Calculated properties

With PBE, we obtain for tetragonal Li2PbNb2O7 (I4/mmm, #139) a formation enthalpy of -2.30 eV/atom.
Calculations on rhombohedral SnSi3 (R3m, #160) with r²SCAN yield an average volume per atom of 23.5 Å^3/atom.
With optB86b-vdW, we obtain for monoclinic Sc5GaN6 (C2/m, #12) a computed band-gap energy of 0.22 eV.
Calculations on a sheet of HfVS4 (on the lattice of HfVSe4) with PBEsol yield an avg. NN distance rNN of 2.429 Å, an out-of-plane distance between the outermost atoms of 2.862 Å and an average S-site bond length (3 nearest neighbors) of 2.469 Å.
As measured, La2CoO4 (Cmce) has an ordered moment of 2.9 μB (for Co). With PBE, we obtain for K2NiF4-type La2CoO4 (spins alternating (101) planes) a maximum site-projected spin moment of 1.611 Bohr magnetons and a ΔE vs. the FM-initialized calculation of 30.49 meV per Co atom.
With rev-vdW-DF2, we obtain for rhombohedral Al8C5 (R-3m, #166) a DOS within ~0.4 eV of EF of 0.228 states/eV per atom.
With PET-OMat-S (machine-learned potential), we obtain for Ba3Mg2Hf3Bi10 (Amm2) (remark: without LO-TO splitting) an ω_max(Γ) of 197 cm^-1.
Calculations on tetragonal copper(I) sulfide (Cu2S) (P43212, #96) (+1% uniaxial strain along [110]) with PBEsol yield a me* of 0.29 mₑ.
With PBE+D3(BJ), we obtain for VPt2Se6 (P-3m1) a formation enthalpy of -0.44 eV/atom.
Calculations on monoclinic PdNi3Sn4 (Pm, #6) (+2% biaxial strain in the (100) plane) with PBEsol yield an average volume per atom of 17.2 Å^3/atom.
With LDA, we obtain for tetragonal Hf4CrN5 (I4/m, #87) a magnetic moment of 0.22 μ_B/atom.
Calculations on tetragonal Rb2BaZnF6 (P4/mmm, #123) with PBE yield a me* of 0.58 mₑ.
With PBEsol, we obtain for hexagonal ScIrSb (P-62m, #189) a formation enthalpy of -0.76 eV/atom.
In the lab, unstrained GaN (wurtzite, P63mc) shows a static permittivity of 8.9 (298 K). Calculations on hexagonal gallium nitride (+1.5% biaxial strain in the (0001) plane, other dimensions held) with PBE yield a static dielectric constant ε0 of 11.5.
With PBEsol, we obtain for rock-salt titanium nitride (remark: without LO-TO splitting) an ω_max(Γ) of 537 cm^-1.
Experiment gives SiH (P-3m1) a volume of 17.15 Å³/atom (diffraction). Calculations on trigonal SiH (P-3m1, #164) with r2SCAN+D3(BJ) yield an average volume per atom of 15.9 Å^3/atom.